Calculated properties

[DFT-PBE] NiGeSe (P2_13, No. 198): E_form = -0.29 eV/atom
[DFT-PBE] Ta2Fe3Co (P6_3/mmc, No. 194): E_form = -0.23 eV/atom
[DFT-r2SCAN] Li3LuF6 (P-31c): E_form = -3.52 eV/atom
[optB86b-vdW] P (Pm-3m): E_form = 0.07 eV/atom; vs experiment: P (red): formation enthalpy = -17.6 kJ/mol (298.15 K)
[DFT-r2SCAN] CsNiH2 (Cmcm): E_form = -0.18 eV/atom
[r2SCAN+rVV10] sodium tantalum oxide (NaTaO3) (Cmcm, No. 63): E_form = -2.85 eV/atom; vs experiment: NaTaO3 (orthorhombic perovskite, Pnma): formation enthalpy = -1378 kJ/mol (powder, 298 K, oxide melt solution calorimetry with thermochemical cycle)
[r2SCAN+D3] HfTi2N3Br3 (Pmmn, No. 59): E_form = -1.69 eV/atom
[DFT-r2SCAN] Mn3Fe3Ta2O12 (P1, No. 1): E_form = -2.24 eV/atom
[DFT-r2SCAN] InTi6S8 (P-6, No. 174): E_form = -1.54 eV/atom
[DFT-HSE06] Lu2BiO3F3 (Imm2): E_form = -3.14 eV/atom
[r2SCAN+U] PbNi2F6 (P4_2/mnm, No. 136): E_form = -2.35 eV/atom
[DFT-r2SCAN] Mo2NiOsP2 (P-62m, No. 189): E_form = -0.46 eV/atom
[r2SCAN+rVV10] Ac2ThO4I2 (I4/mmm, No. 139): E_form = -3.44 eV/atom
[DFT-r2SCAN] RbCuF4 (I4/mcm, No. 140): E_form = -2.20 eV/atom
[vdW-DF-cx] double perovskite Cs2BiInBr6 (Fm-3m, No. 225): E_form = -1.21 eV/atom
[DFT-PBE] NaGd2CrS5 (Cmcm, No. 63): E_form = -1.49 eV/atom
[DFT-PBE] MgSc2S4 (Fd-3m): E_form = -1.81 eV/atom
[DFT-r2SCAN] KBaFeH6 (F-43m, No. 216): E_form = -0.32 eV/atom
[r2SCAN+rVV10] NaBaP (P-62m): E_form = -0.99 eV/atom
[DFT-PBE] SrCa2Tl (I-4, No. 82): E_form = -0.24 eV/atom
[DFT-PBE] KCuHfSe3 (Cmcm, No. 63): E_form = -1.11 eV/atom
[r2SCAN+rVV10] Ta3VS6 (P6322): E_form = -1.38 eV/atom
[DFT-r2SCAN] LiBr (F-43m): E_form = -1.74 eV/atom; vs experiment: LiBr (cubic, Fm-3m): formation enthalpy = -350 kJ/mol
[r2SCAN+rVV10] Ta2Be10C7 (P-3m1): E_form = -0.37 eV/atom